Calculated properties

According to r²SCAN, a pre-perovskite lead titanate(001) slab (top layer PbTiO3, then PbTiO3) has a surface energy of 0.76 J/m2. At the HSE level, a LaNiSb(100) slab in F-43m (top layer a half-occupied layer of Ni, then LaSb, from the bulk band edges) shows a VBM depth below vacuum of 3.71 eV. According to r²SCAN, a CaSiP2(001) slab in P4_12_12 (top layer 2 P, then Ca) has a mean of the two principal surface stresses (tension positive) of 0.6 N/m. According to r²SCAN, a ScFe4Si2(010) slab in Pnnm (top layer Fe, then Fe and Si) has an electron work function of 4.19 eV. At the r²SCAN level, a Sr5InGe2(001) slab in I4/mcm (top layer a half-occupied layer of In, then 2 Sr) shows a surface energy of 0.61 J/m2. At the r²SCAN level, AlF3 in Pm-3m shows a volume of 11.6 Å³/atom. Experiment gives AlF3 (R-3c) a volume of 10.90 Å³/atom (diffraction). At the r²SCAN level, a SrCuSbOSe2(001) slab in P2_1/m (top layer Cu, then Se, from the bulk band edges) shows a conduction band minimum below the vacuum level of 3.77 eV. At the HSE level, As on Si's site in 24R-SiC in R3m (site 3a at 0 0 0.46) shows a (+1/0) charge transition level above the VBM of 2.54 eV and a (+1/0) charge transition level below the CBM of 0.07 eV. When SiC (4H, P63mc) is measured, the defect level below the conduction band is 127 meV (for As, donor, cubic site) and the defect level below the conduction band is 67 meV, or 0.067 eV (for As, donor, hexagonal site, Hall effect). At the r²SCAN with HSE06 band edges level, sulfur substituting for oxygen in α-alumina (at the allowed chemical potentials that minimize its formation energy) (remark: further charges may be stable) shows a defect formation enthalpy with the Fermi energy at midgap of 3.58 eV. According to r²SCAN with HSE06 band edges, Nb on W's site in Cu6SnWS8 in F-43m (in the growth that favours it most) has an energy of formation for net charge 0 with the electron chemical potential at the VBM of 0.98 eV and an energy of formation for net charge -1 with the electron chemical potential at the VBM of 1.20 eV. At the r²SCAN level, the (010) surface of Ni3PdSi4 in Pmm2 (ending in PdSi over NiSi) shows an electron work function of 4.76 eV. According to r²SCAN, the random-alloy phase of (Gd0.75Dy0.25)2O3 in Ia-3 has an average first-neighbour Gd–O interatomic distance of 2.32 Å and an average first-neighbour Dy–O interatomic distance of 2.29 Å.